RPBE predicts that a neutral As vacancy (V_As) in chalcopyrite MgSnAs2 (space group I-42d) (32-atom supercell) (remark: doubtful: the moment doesn't fit the electron count, so bands are partly filled on this k-mesh) has a total spin magnetic moment of the cell of 0.746 Bohr magnetons and a max. atomic spin moment ms of 0.137 Bohr magnetons. GGA-PBE gives a neutral Mg-on-Li antisite defect (Mg_Li) in LiMg2Pt (space group R-3m) (32-atom simulation cell, +2% equibiaxial strain parallel to (111)) an average outward movement of the atoms coordinating the defect site of 0.071 Å and a displacement d_max of the most displaced host atom of 0.079 Å. SevenNet-l3i5 (machine-learned potential) gives a neutral S interstitial (S_i) in MgZn2S3 (space group P3m1) (24-atom supercell, referenced to the pure elements) an E_f of 1.88 eV. PBE+D3(BJ) gives HfI4 (space group P2/c) a calculated energy gap of 2.01 eV. r²SCAN predicts that CuNiZn2S8 (space group P-1) has a formation energy of -0.38 eV atom⁻¹. GGA-PBE predicts that the (11-20) surface of PbSnTe2 (space group R-3m) (4.6 Å film) has an EA of 3.69 eV. GGA-PBE gives a neutral Mo-on-Se antisite defect (Mo_Se) (site 2 of 3) in WMo3Se3Te5 (space group P3m1) (36-atom supercell, referenced to the pure elements) (remark: doubtful: it includes the strain energy of another functional's geometry) an E_f of 4.74 eV. PET-OMat-S (machine-learned potential) gives Cs2PbSnICl5 (space group Pmmm) a V/N of 39.5 Å³/atom. GFN1-xTB (tight binding) gives a neutral Si-on-Ge antisite defect (Si_Ge) in 2H-SiGe (36-atom supercell) a calculated maximum bandgap in the neighbourhood of the Fermi energy of 0.452 eV and a calculated E_gap (HOMO-LUMO) of 0.452 eV. In the lab, Si0.5Ge0.5 (alloy, amorphous) shows an optical gap of 1.43 eV (film, hydrogenated a-Si,Ge:H, about 50 at.% Ge, magnetron sputtered, Tauc plot). DFT-LDA gives a neutral K vacancy (V_K) in CsKO (space group F-43m) (48-atom supercell) an average outward movement of the atoms coordinating the defect site of 0.599 Å and a displacement d_max of the most displaced host atom of 0.599 Å. r²SCAN+D3(BJ) gives TaW2ZrSe6S2 (space group Pm) an electronic density of states near the Fermi level (within about 0.4 eV) of 0.441 states/eV per atom and a TaW2ZrS8–TaW2ZrSe8 mixing energy (Pmm2 endmembers as reference) of 11.61 meV per atom. PET-OMat-S (machine-learned potential) gives the (100) surface of Al5PAs4 (space group Imm2) (8.0 Å film) a surface energy γ of 0.73 J m⁻². PBE+D3 predicts that Si incorporated on the P sublattice (Si_P) in CuAu-ordered InGaP2 (space group P-4m2) (1 in every 16 substituted) (remark: doubtful: it includes the strain energy of another functional's geometry) has a substitutional energy of 1.67 eV. PET-OMat-S (machine-learned potential) predicts that a (110) slab of europium hexaboride (space group Pm-3m) (film thickness 5.8 Å) has a surface energy γ of 2.62 J m⁻². BLYP predicts that a (100) slab of titanium monosilicide (space group Cmmm) (film thickness 3.6 Å) (remark: doubtful) has an electronic density of states near the Fermi level (within about 0.2 eV) of 0.772 states/eV per atom. GGA-PBEsol gives In8Ga4PNSb10 (space group P3m1) (remark: doubtful: the cell and its end members may not have kept one structure) an In4Ga2PSb5–In4Ga2NSb5 mixing energy (P3m1 endmembers as reference) of 1.707 meV per atom. MACE-MPA-0+D3(BJ) (machine-learned potential) predicts that Sc2Te3 (space group R-3m) has a V/N of 28.2 Å³/atom. When Sc2Te3 (Fddd) is measured, the volume is 29.41 Å³/atom (298 K, diffraction). GGA-PBE predicts that Al3In3WO12 (space group R3) has a V/N of 11.3 Å³/atom. PBE+D3(BJ) gives PtS2 (space group P-3m1) a length of lattice vector a of 3.583 Å, a c lattice constant of 4.654 Å, a crystallographic density Dx of 8.318 g/cm3, a ⟨dNN⟩ of 2.396 Å and a mean spacing of neighbouring layers of 4.654 Å. Experiment gives it a = 3.55, c = 5.03 Å (CdI2 type (C6)) and a density of 7.85 g/cm³ (hexagonal, 298 K). MACE-MPA-0 (machine-learned potential) gives a substitutional Cr atom (Cr_W) in bcc tungsten (1 in every 32 substituted) a substitutional energy of 0.27 eV. r²SCAN gives IrCuAl4 (space group R-3m) an electronic density of states near the Fermi level (within about 0.4 eV) of 0.345 states/eV per atom. HSE predicts that a sheet of GeSb2STe3 has a calculated energy gap of 0.46 eV. GGA-PBEsol predicts that AgZn2InSe4 (space group Fmm2) has a V/N of 24.7 Å³/atom. GGA-PBE gives NaGa3 (space group Fm-3m) a stiffness matrix element C11 of 35.91 GPa, a stiffness matrix element C12 of 36.85 GPa and a stiffness matrix element C44 of 6.93 GPa. GGA-PBEsol gives In incorporated on the Si sublattice (In_Si) (site 2 of 2) in y-yttrium disilicate (1 in every 8 substituted) a length of lattice vector a of 5.095 Å, a unit-cell edge length b of 8.053 Å, a c lattice constant of 7.371 Å, an average distance from the dopant site to its 4 nearest neighbors of 2.017 Å and a relative variation of the volume per atom of 1.925 %. HSE06@PBE gives a sheet of SnSSe (space group P2_1/m) (2L) an EA of 5.07 eV. GGA-PBE predicts that Cd incorporated on the Cu sublattice (Cd_Cu) (next to 3 Al and 9 Cu) in Co4Cu3Al7 (space group P3m1) (16.7% Cd doping) has a length of lattice vector a of 2.762 Å, a c lattice constant of 28.91 Å, an average distance from the dopant site to its 12 nearest neighbors of 2.940 Å and a relative variation of the volume per atom of 3.283 %. DFT-LDA predicts that Cu3Zn (space group R-3m) has a formation energy of -0.03 eV atom⁻¹. Experimentally, Cu3Zn (phase not stated) has a formation enthalpy of -30.1 kJ/mol (298 K). GGA-PBEsol predicts that a (11-20) slab of Ga2AlN3 (space group P3m1) (film thickness 7.9 Å) has a valence band maximum below the vacuum level of 5.67 eV. DFT-LDA gives Al incorporated on the Pb sublattice (Al_Pb) in rock-salt lead telluride (1 in every 16 substituted) (remark: doubtful: the moment doesn't fit the electron count, so bands are partly filled on this k-mesh) a calculated E_gap (HOMO-LUMO) of 0.000 eV. GGA-PBEsol gives a (010) slab of FeNiB2 (space group P2_1/m) (film thickness 10.6 Å) (remark: doubtful) an electronic density of states near the Fermi level (within about 0.2 eV) of 0.444 states/eV per atom. GGA-PBE gives a (010) slab of monoclinic Ba2BiTaO6 (film thickness 6.1 Å) a valence band maximum below the vacuum level of 5.20 eV.